DFT results

We ran HSE06 hybrid DFT on Ru5 Ta1 [Cmmm] and found that its calculated E$_{gap}$ is 0.00 eV.

When Ag1 Au4 Sn3 [Pmm2] (uniaxial strain ∥ [001]: -1%) is calculated with DFT (PBEsol), the calculated E$_{gap}$ is 0.00 eV.

We ran TM on C3 N1 Nb4 [Cmmm] and found that its calculated E$_{gap}$ is 0.00 eV.

We ran BEEF-vdW on Cd2 Cu4 Ge1 S8 Si1 [Pm] and found that its calculated E$_{gap}$ is 0.85 eV.

When Bi1 Ge2 Sb1 Te5 [R3m] is calculated with rVV10 (remark: without LO-TO splitting), the highest phonon wavenumber at q = 0 (without LO–TO splitting) is 172 cm-1.

We ran DFT (PBEsol) on B1 P1 [R$\bar{3}$m] and found that its volume is 11.6 A^3/atom. Experiment gives B1 P1 (F-43m) a volume of 11.77 Å³/atom (diffraction).

When Co2 Ga3 Ni1 [P4/mmm] is calculated with vdW-DF3-opt2, the volume is 11.8 A^3/atom.

We ran LAK on bcc Mo (uniaxial strain ∥ [001]: -3%) and found that its volume is 16.1 A^3/atom. Experiment gives unstrained Mo (Im-3m) a volume of 15.57 Å³/atom (diffraction).

When H4 Mg2 Pd1 [I4/mmm] is calculated with HSE06 hybrid DFT, the volume is 9.2 A^3/atom.

When Pt3 S4 Se2 [P3m1] is calculated with r2SCAN meta-GGA, the calculated E$_{gap}$ is 0.43 eV.

When B2 Nb4 Sb1 Sn1 [P$\bar{6}$m2] is calculated with r2SCAN meta-GGA, the bulk resistivity at room temperature is 24.1 μΩ-cm.

We ran r2SCAN meta-GGA on Zn4O3S [I-42m] (at 8 GPa) and found that its a-axis lattice constant is 4.707 angstrom, its cell length c is 9.155 angstrom, its density ρ is 5.593 g/cc, its average nearest-neighbor distance is 1.985 angstrom, its shortest S–X distance (X in the first shell) is 2.233 angstrom and its maximum distance from S to its first-shell neighbors is 2.233 angstrom.

We ran DFT (PBEsol) on Br1 Cs3 H3 K1 [Pmmm] (remark: doubtful: the cell and its end members may not have kept one structure) and found that its enthalpy of mixing ΔH$_{mix}$ from the Pmmm end members Cs$_4$H$_3$Br and K$_4$H$_3$Br is 21.39 meV atom⁻¹.

We ran PET-OMat-S (machine-learned potential) on ordered Zr$_{0.5}$Ti$_{0.5}$Zn$_5$ [C2/m] and found that its formation energy per atom is -0.16 eV/atom.

We ran MACE-MPA-0 (machine-learned potential) on Fe1 Ga1 Rh1 Zr1 [F$\bar{4}$3m] (biaxially strained by +1.5% in the (001) plane) and found that its lowest q = 0 optical phonon frequency ν$_{opt}$ (minus sign if imaginary) is 146.8 cm-1.

When Ba2 P1 [I4/mmm] is calculated with DFT-LDA, the formation energy per atom is -0.86 eV/atom.

We ran r²SCANh on As1 In1 O4 [I4$_1$/a] and found that its volume is 10.8 A^3/atom.

When Ag1 Al2 Cu1 Se4 [I$\bar{4}$2m] is calculated with HISS, the lowest q = 0 optical phonon frequency ν$_{opt}$ (minus sign if imaginary) is 62.73 cm-1.

We ran BLYP on Cd1 Pb3 S4 [Pm$\bar{3}$m] (remark: doubtful: the cell and its end members may not have kept one structure) and found that its enthalpy of mixing ΔH$_{mix}$ from the Fm$\bar{3}$m end members PbS and CdS is 39.59 meV atom⁻¹.

When ordered Al$_{0.75}$Ga$_{0.25}$O [P1] (+2.4% axial strain along [001] at fixed cross-section) is calculated with DFT-LDA, the calculated minimum vertical band gap is 2.204 eV.

We ran r2SCAN meta-GGA on La4 O4 Se3 [Amm2] and found that its maximum distance from O to its first-shell neighbors is 2.431 angstrom.

We ran PET-OMat-S (machine-learned potential) on Al1 Mg1 Sn2 Y1 [P3m1] and found that its isotropic shear modulus μ (Hill approximation) is 25.67 GPa, its Hill Young's modulus E$_H$ is 65.77 GPa, its elastic modulus C$_{11}$ is 89.27 GPa, its elastic modulus C$_{12}$ is 35.64 GPa, its elastic modulus C$_{13}$ is 30.16 GPa and its elastic modulus C$_{33}$ is 81.44 GPa.

When ordered Ta$_{1.5}$Nb$_{0.5}$Re [P4/mmm] is calculated with r2SCAN meta-GGA, the density ρ is 16.67 g/cc, the average nearest-neighbor distance is 2.776 angstrom, the a-axis lattice constant is 3.205 angstrom, the cell length c is 9.777 angstrom and the average distance from the Re site to its 8 nearest neighbors is 2.765 angstrom.

When Pd3 Zr1 [Pm$\bar{3}$m] is calculated with r2SCAN meta-GGA, the D(E) averaged from about 0.2 eV below to about 0.2 eV above E$_F$ is 0.411 states/eV per atom and the mean Fermi speed is 2.601 10⁵ m/s.

When Co3 Cr2 Ta6 V1 [Immm] is calculated with r2SCAN meta-GGA (remark: doubtful), the a-axis lattice constant is 4.356 angstrom, the length of lattice vector b is 6.157 angstrom, the cell length c is 13.08 angstrom, the density ρ is 13.41 g/cc and the average nearest-neighbor distance is 2.656 angstrom.

When Cl5 F3 Pd2 [Cm] is calculated with r2SCAN meta-GGA, the a-axis lattice constant is 9.582 angstrom, the length of lattice vector b is 7.724 angstrom, the cell length c is 7.008 angstrom, the density ρ is 3.848 g/cc, the average nearest-neighbor distance is 2.115 angstrom and the conventional unit cell angle β is 131.9 deg.

When BSi2As [I-42d] is calculated with PET-MAD-S 1.6+D3(BJ) (machine-learned potential) (remark: without LO-TO splitting), the highest phonon wavenumber at q = 0 (without LO–TO splitting) is 746 cm-1.

We ran HSE06 hybrid DFT on L21 TaNi$_2$Al ((001) in-plane biaxial strain of +1%, no out-of-plane cell relaxation) and found that its calculated E$_{gap}$ is 0.00 eV. Experiment gives unstrained TaNi2Al (Heusler, Fm-3m) a band gap of 0 eV (a metal, no gap).

When B1 N1 [Fmm2] (sheared by +2.25% between the [001] and [100] axes) is calculated with GFN1-xTB (tight binding), the calculated E$_{gap}$ is 3.79 eV. As measured, unstrained B1 N1 (P63/mmc) has an optical gap of 5.96 eV (deep-UV photoluminescence).

We ran DFT (PBEsol) on normal spinel MgAl$_2$O$_4$ (uniaxial strain ∥ [110]: +1%) (remark: without LO-TO splitting) and found that its highest phonon wavenumber at q = 0 (without LO–TO splitting) is 738 cm-1. Experiment gives unstrained MgAl2O4 (cubic spinel, Fd-3m) a highest zone-centre phonon of 768 cm⁻¹ (single crystal, confocal Raman).

When Cu4 S4 Zr1 [I$\bar{4}$2m] is calculated with HSE12s, the calculated E$_{gap}$ is 3.03 eV.

When C15b MgCu$_4$Sn (biaxially strained by -1% in the (001) plane) is calculated with r2SCAN meta-GGA, the volume is 14.1 A^3/atom.